Simulation summary

We ran DFT (r2SCAN) on LiOsO2F2 [P2/c] and found that its magnetic moment is 0.00 Bohr magnetons per atom.
When Ba2ThO4 [Pbam] is calculated with DFT (r2SCAN), the magnetic moment is 0.00 Bohr magnetons per atom.
When plutonium sesquioxide [P-3m1] is calculated with DFT (PBEsol), the Hubbard-I promotion energy of an f electron into empty conduction states is 2.7 eV.
When Ag2ZnGeS4 [Pmn21] is calculated with hybrid DFT (HSE06), the computed lowest direct bandgap is 1.90 eV. Experiment gives Ag2ZnGeS4 (tetragonal, I-42m) a band gap of 2.5 eV.
We ran r²SCAN+U on NaAg3Fe2O6 [C2/m] and found that its computed energy band gap is 0.00 eV.
We ran DFT (r2SCAN) on LiCu2O2 [Cmcm] and found that its maximum local magnetic moment is 0.46 μB, its saturation magnetic polarisation J_s is 0.00 T, its modulus of the electron spin polarization P(E_F) is 0.0 % and its energy advantage of parallel spin alignment over the best alternative arrangement is -58 meV per magnetic atom. When LiCu2O2 (orthorhombic, Pnma) is measured, the ordered moment is 0.85 μB (for Cu, NMR and neutron diffraction).
When NbSI [F-43m] is calculated with hybrid DFT (HSE06), the computed lowest direct bandgap is 1.40 eV.
We ran DFT (r2SCAN) on ScTa3C4 [Pm-3m] and found that its elastic shear modulus is 225 GPa and its E is 541 GPa.